First-principles data

## Zr3NbGa2N2 [P3m1], on the lattice of Ti3NbGa2N2
SevenNet-0 (machine-learned potential) results
remark: without LO-TO splitting
top optical phonon: 736 cm-1

## Ge2Si [I41/amd, No. 141], +2% biaxial strain in the (110) plane
r²SCAN results
energy relative to the unstrained cell: 7.825 meV/atom
mean in-plane stress, positive in tension: 2.921 GPa

## Mg3Al3Sb3SO2 [Cm]
r2SCAN+D3(BJ) results
volume: 21.9 Å³/atom

## Rb3CsTeHI [Imm2, No. 44], +3% shear strain between [100] and [010]
r²SCAN results
remark: without LO-TO splitting
top optical phonon: 712 cm-1

## BeHg2CdTe4 [I-4, No. 82]
r2SCAN+D3(BJ)-ATM results
computed band gap: 0.84 eV

## BaPdSiGe2 [I4mm]
LDA results
volume: 20.0 Å³/atom

## W [P6/mmm, No. 191]
HSE06 results
computed band gap: 0.00 eV
experiment: W (Im-3m): band gap 0 eV (a metal, no gap)

## Ti2Ni3Pd3 [C222]
r²SCAN results
energy of formation: -0.46 eV/atom

## Te4AsP3Se2 [Cm, No. 8]
r2SCAN+D3(BJ) results
volume: 25.4 Å³/atom

## Cu4SrBa [P6/mmm, No. 191]
HSE06 results
computed band gap: 0.00 eV

## Au2BaO2 [I41/amd, No. 141]
r2SCAN+D3(BJ)-ATM results
mean electronic relative permittivity: 5.964
long-wavelength refractive index (mean over directions): 2.442

## GaPdCr4S8 [F-43m, No. 216]
LDA results
remark: doubtful: it includes the strain energy of another functional's geometry
energy of formation: -0.64 eV/atom

## Mn4NiCo3 [Im-3m, No. 229]
LDA results
density of states within about 0.2 eV of the Fermi level: 1.208 states/eV per atom
spin polarisation near the Fermi level: 37.94 %
largest spin moment on one atom: 2.693 μB

## GaY2Lu2N5 [R-3m, No. 166]
r²SCAN results
static permittivity: 67.4

## arsenopyrite-type IrN2, +1.2% uniaxial strain along [010]
r²SCAN results
remark: without LO-TO splitting
top optical phonon: 877 cm-1

## CuNa4KO2Se [P4/mmm, No. 123], -1.5% uniaxial strain along [001]
r2SCAN+rVV10 results
energy relative to the unstrained cell: 1.403 meV/atom
uniaxial stress, positive in tension: -1.507 GPa